Computed values

Ta₃Au (space group #65)
functional: vdW-DF-cx
V/N: 17.4 Å³/atom
lab value: Ta3Au (Pm-3n): volume = 17.78 Å³/atom (diffraction)

CdI2-type VI₂, +3% uniaxial strain along [1-100]
functional: HSE06+D3
V/N: 33.9 Å³/atom

Re5Ga (space group Cmmm), +3% biaxial strain in the (100) plane
functional: GGA-PBEsol
V/N: 14.9 Å³/atom

MgZnSSe (space group #160)
functional: CHGNet 0.3.0 (machine-learned potential)
V/N: 23.4 Å³/atom

MoSi2-type Au2Al (space group I4/mmm), +3% biaxial strain in the (110) plane
functional: LDA
V/N: 16.3 Å³/atom

Ag₂ZnGeS₃Se (space group #8)
functional: r²SCAN
V/N: 22.2 Å³/atom

TaSnSSe₃ (space group #156)
functional: optB88-vdW
V/N: 23.8 Å³/atom

YGa₃N₄ (space group #25)
functional: r²SCAN
V/N: 12.8 Å³/atom